Simulation summary

- Mo<sub>5</sub>B<sub>2</sub>P (space group Fmmm), sulfur dopant on a phosphorus site (S<sub>P</sub>), 1 in 4: HSE06 hybrid DFT DOS within ~0.4 eV of E<sub>F</sub> 0.489 states/eV per atom
- NbNi3 (space group R-3m), (0001) surface, 12.8 Å film: HSE12 computed band gap E<sub>g</sub> 0.00 eV
- lanthanum osmium germanide (LaOsGe<sub>3</sub>) (space group I4mm), (100) surface, 4.4 Å film: HSE06 hybrid DFT computed band gap E<sub>g</sub> 0.00 eV
- Hf-Co-Pt compound HfCoPt<sub>2</sub> (space group I4/mmm): PET-OMat-S (machine-learned potential) ΔH<sub>f</sub> -0.76 eV/atom
- Ni2AuAl5 (space group P2): r2SCAN meta-GGA computed band gap E<sub>g</sub> 0.00 eV
- BaAl2S4, (100) film, about 8 Å thick (on the ordered crystal's own axes), with Te for the outermost S: HSE06 hybrid DFT E<sub>vac</sub> − E<sub>CBM</sub> 2.93 eV
- NiGe2 (space group Fm-3m), (311) surface, 8.5 Å film: DFT-LDA DOS within ~0.2 eV of E<sub>F</sub> 0.405 states/eV per atom
- Zr-Ni-Ag compound ZrNi<sub>4</sub>Ag (space group F-43m), gold dopant on a silver site (Au<sub>Ag</sub>), 1 in 4: r2SCAN meta-GGA substitution energy E<sub>sub</sub> -0.68 eV
- barium copper tungsten oxide (Ba<sub>2</sub>CuWO<sub>6</sub>) (space group I4/mmm), neutral barium vacancy (V<sub>Ba</sub>), 30-atom cell: r2SCAN+D3(BJ) (remark: doubtful: the moment doesn't fit the electron count, so bands are partly filled on this k-mesh) total magnetization of the cell 4.68 μB, maximum spin magnetic moment on a single atom 0.918 μB
- uranium nickel arsenide (UNiAs<sub>2</sub>) (space group P4/nmm), neutral native arsenic interstitial (As<sub>i</sub>), 32-atom cell: DFT-LDA DOS within ~0.4 eV of E<sub>F</sub> 1.591 states/eV per atom, degree of spin polarisation around E<sub>F</sub> -0.08 %, total magnetization of the cell 0.208 μB, maximum spin magnetic moment on a single atom 1.552 μB
- hafnium zirconium titanium selenide (Hf<sub>2</sub>ZrTiSe<sub>8</sub>) (space group C2/m): rVV10 ΔH<sub>f</sub> -1.22 eV/atom
- Pt-Ag compound PtAg<sub>5</sub> (space group P4/mmm), (110) surface, 8.0 Å film: HSE06 hybrid DFT (remark: doubtful: it includes the strain energy of another functional's geometry) specific surface energy 0.98 J/m²
- Mg-Hf-Zr-Pd compound MgHfZrPd (space group P4mm): BLYP DOS within ~0.2 eV of E<sub>F</sub> 0.600 states/eV per atom, average electron speed at the Fermi level 4.399 10⁵ m/s
- hexagonal lanthanum tribromide (space group P6<sub>3</sub>/m): HSE12s computed largest eigenvalue gap in the neighborhood of the Fermi level 4.682 eV, computed highest occupied to lowest unoccupied eigenvalue gap 4.682 eV; vs observed: band gap = 5.9 eV
- Pb2SeTe (space group I41/amd), neutral Se-on-Pb antisite, 32-atom cell: optB86b-vdW (remark: doubtful: the moment doesn't fit the electron count, so bands are partly filled on this k-mesh) total magnetization of the cell 1.002 μB, maximum spin magnetic moment on a single atom 0.266 μB
- beryllium mercury telluride (BeHg<sub>4</sub>Te<sub>5</sub>) (space group Cm), (010) surface, 8.9 Å film: r2SCAN+D4 (remark: doubtful: it includes the strain energy of another functional's geometry) specific surface energy 0.23 J/m²
- Fe3Al (space group Fm-3m), Cu substituting for Al, 1 in 8: EV93 DOS within ~0.4 eV of E<sub>F</sub> 0.885 states/eV per atom, degree of spin polarisation around E<sub>F</sub> -43.64 %, total magnetization of the cell 50.04 μB, maximum spin magnetic moment on a single atom 2.371 μB
- lithium barium bismuth antimonide (Li<sub>8</sub>Ba<sub>2</sub>Bi<sub>3</sub>Sb) (space group Pm): PET-OMAD-S+D3(BJ) (machine-learned potential) ΔH<sub>f</sub> -0.76 eV/atom
- Pd-In compound Pd<sub>3</sub>In (space group Pmmn): PET-OMat-S (machine-learned potential) V/N 16.5 Å³/atom
- Pd8Te, (110) film, about 12 Å thick: DFT (PBEsol) WF 5.07 eV
- KOsOCl<sub>4</sub> (space group C2/m), 2D form, 2 layers: r2SCAN meta-GGA DOS within ~0.2 eV of E<sub>F</sub> 0.580 states/eV per atom
- Ru-Co-Rh-Ni compound Ru<sub>8</sub>CoRhNi<sub>6</sub> (space group Cm): DFT (PBEsol) ΔH<sub>f</sub> 0.15 eV/atom
- GaSb (gallium(III) antimonide), copper dopant on a gallium site (Cu<sub>Ga</sub>), 1 in 16: DFT (PBEsol) computed highest occupied to lowest unoccupied eigenvalue gap 0.000 eV
- W-Mo-Rh compound WMo<sub>4</sub>Rh<sub>5</sub> (space group P4/mmm), palladium dopant on a rhodium site (Pd<sub>Rh</sub>) (site 3 of 3), 20% Pd: DFT (PBEsol) DOS within ~0.4 eV of E<sub>F</sub> 0.683 states/eV per atom
- BaBr2F8 (space group I-4), neutral Br vacancy, 44-atom cell: HSE06 hybrid DFT (remark: doubtful) computed largest eigenvalue gap in the neighborhood of the Fermi level 2.956 eV
- roterbärite (CuPdBiSe<sub>3</sub>), (001) surface, 20.0 Å film: DFT (PBEsol) E<sub>vac</sub> − E<sub>CBM</sub> 4.72 eV
- Ag-Cu-Al compound Ag<sub>2</sub>Cu<sub>3</sub>Al<sub>8</sub> (space group Cmmm), platinum dopant on a silver site (Pt<sub>Ag</sub>), 1 in 4: r2SCAN meta-GGA DOS within ~0.4 eV of E<sub>F</sub> 0.243 states/eV per atom
- calcium copper oxide (CaCuO<sub>2</sub>) (space group Cmcm), (001) surface, 3.8 Å film: r2SCAN meta-GGA mean nearest-neighbour distance 1.941 Å, distance between the top and bottom atomic planes of the slab 2.279 Å, minimum interatomic distance 1.817 Å
- Ta-Sn compound Ta<sub>3</sub>Sn (space group Pm-3n), cadmium dopant on a tantalum site (Cd<sub>Ta</sub>), 1 in 24: DFT (PBEsol) DOS within ~0.4 eV of E<sub>F</sub> 0.798 states/eV per atom
- TiNb2Ga4 (space group I4/mmm), (101) surface, 12.6 Å film: r2SCAN+SOC (remark: doubtful: it includes the strain energy of another functional's geometry) specific surface energy 1.64 J/m²
- magnesium indium hafnium oxide (MgIn<sub>2</sub>HfO<sub>6</sub>) (space group R3), neutral antisite indium on the hafnium sublattice (In<sub>Hf</sub>), 40-atom cell: HSE06 hybrid DFT computed largest eigenvalue gap in the neighborhood of the Fermi level 3.686 eV, computed highest occupied to lowest unoccupied eigenvalue gap 0.000 eV, total magnetization of the cell 1 μB, maximum spin magnetic moment on a single atom 0.164 μB
- Ni-Au-In compound NiAuIn<sub>4</sub> (space group P4/mmm), neutral antisite indium on the gold sublattice (In<sub>Au</sub>), 24-atom cell, from the pure elements: HSE06 hybrid DFT (remark: doubtful: it includes the strain energy of another functional's geometry) defect formation enthalpy ΔH<sub>f</sub> 1.17 eV